Ti4CuSi4 [C2/m], (010) surface, 5.4 Å film by HSE (remark: doubtful: it includes the strain energy of another functional's geometry) -> specific surface energy 2.56 J m⁻²
KNaPdSe2 [Cmc21], Ag substituting for Pd, 1 in 6 by HSE -> computed electronic gap between occupied and empty levels 0.830 eV, net spin magnetic moment per cell 1 μB, maximum local spin moment 0.172 μB
fergusonite LaNbO4 [C2/c], (110) surface, 14.6 Å film by r²SCAN -> computed E_g^dir 4.394 eV; vs measured: bulk LaNbO4 (monoclinic fergusonite, C2/c): band gap = 4.35 eV (powder, UV-vis diffuse reflectance)
Ru2TaTi3 [P4/mmm, #123] by GGA-PBEsol -> formation energy from the elements -0.50 eV atom⁻¹
Al2Cu5Si [I4/mmm, #139], (100) surface, d_slab = 9.4 Å by r2SCAN+D4 -> E_vac − E_F 4.57 eV
GeSiC2 [R3m, #160], neutral Ge vacancy (V_Ge), 28-atom simulation cell by r2SCAN+D3(BJ) -> largest displacement magnitude among host-lattice atoms 0.164 Å
CdHg2Zn2Te5 [I-4m2] by Stillinger-Weber (force field) -> G_H 17.38 GPa, Young's modulus E in the Hill approximation 46.36 GPa, C11 76.10 GPa, C12 29.15 GPa, C13 36.11 GPa, C33 63.24 GPa
ZnPtSrBa [R3m, #160], neutral Sr-on-Pt antisite defect (Sr_Pt), 28-atom supercell, elemental reference states by r²SCAN -> defect formation enthalpy ΔH_f 4.10 eV
Ca2MnPd3As4 [P-4m2], neutral Mn-on-Pd antisite (4-fold site), 30-atom cell by BEEF-vdW -> density of states within about 0.4 eV of the Fermi energy 0.437 states/eV per atom, spin polarization P close to the Fermi level -11.52 %, net spin magnetic moment per cell 15.5 μB, maximum local spin moment 3.732 μB
Al3Ga2In3As8 [P222, #16], neutral As vacancy (V_As) (next to 2 Al, 1 Ga and 1 In), 32-atom simulation cell by HSE -> computed maximum gap around the Fermi energy 0.487 eV, computed electronic gap between occupied and empty levels 0.000 eV
Heusler AlNi2Ta, (110) surface, d_slab = 8.4 Å by MGGAC -> density of states within about 0.2 eV of the Fermi energy 0.678 states/eV per atom
Sn2BaGe2 [I4/mmm, #139], substitutional Cs on the Ba site (Cs_Ba), on 1 of 5 sublattice sites by HSE -> density of states within about 0.4 eV of the Fermi energy 0.323 states/eV per atom
Cr3Si-type PtMo3, substitutional Pd on the Mo site (Pd_Mo), Pd doping level: 4.17% by r²SCAN -> unit-cell edge length a 4.985 Å, ⟨d_NN⟩ (dopant site, 14-fold coordination) 2.888 Å, change in average atomic volume 0.040 %
Rb2AsOF5 [I4mm, #107], (100) surface, d_slab = 8.9 Å by HSE -> conduction band minimum below the vacuum level 1.96 eV
KGaSe2 [C2/c], (001) surface, 21.4 Å film by HSE -> conduction band minimum below the vacuum level 2.48 eV
Cs2PbCl6 [P-3m1], (10-10) surface, 6.3 Å film by LDA (remark: doubtful: it includes the strain energy of another functional's geometry) -> specific surface energy 0.17 J m⁻²
LiCNS [Pnma], (010) surface, 5.4 Å film by HSE (remark: doubtful: the cells may differ in a second way, such as a distortion that only some of them made, so their differences needn't come from the stated change) -> conduction band minimum below the vacuum level 2.20 eV
GaSnCsF6 [P1, #1], neutral F vacancy (V_F) (site 1 of 6), 27-atom supercell, elemental reference states by GGA-PBEsol -> defect formation enthalpy ΔH_f 5.18 eV
Bi2AuSb [R-3m, #166], (11-20) surface, d_slab = 10.7 Å by r²SCAN -> avg. NN distance r_NN 2.908 Å, film thickness (nucleus to nucleus) 8.996 Å, shortest nearest-neighbor distance 2.844 Å
SnY5Si2 [I4/mcm, #140] by optPBE-vdW -> density of states within about 0.4 eV of the Fermi energy 1.027 states/eV per atom
Hf2S3Se [P21/m, #11] by HSE06+D3 -> unit-cell edge length a 6.312 Å, unit-cell edge length b 3.645 Å, c-axis lattice parameter 12.27 Å, density ρ 6.261 g/cm^3, avg. NN distance r_NN 2.551 Å, conventional-cell β 90.49 °
Hf3B2 [P4/mbm, #127] by GGA-PBEsol -> cell volume per atom 14.2 Å³ per atom
Ba2ZnNAs [P21/m] by r²SCAN -> computed E_g^dir 0.973 eV
SnCd3Zn3Ge5As12 [P1, #1] by r²SCAN -> density ρ 5.444 g/cm^3, avg. NN distance r_NN 2.472 Å, unit-cell edge length a 7.030 Å, unit-cell edge length b 7.042 Å, c-axis lattice parameter 13.07 Å, average distance from Ge to its 4 nearest neighbors 2.450 Å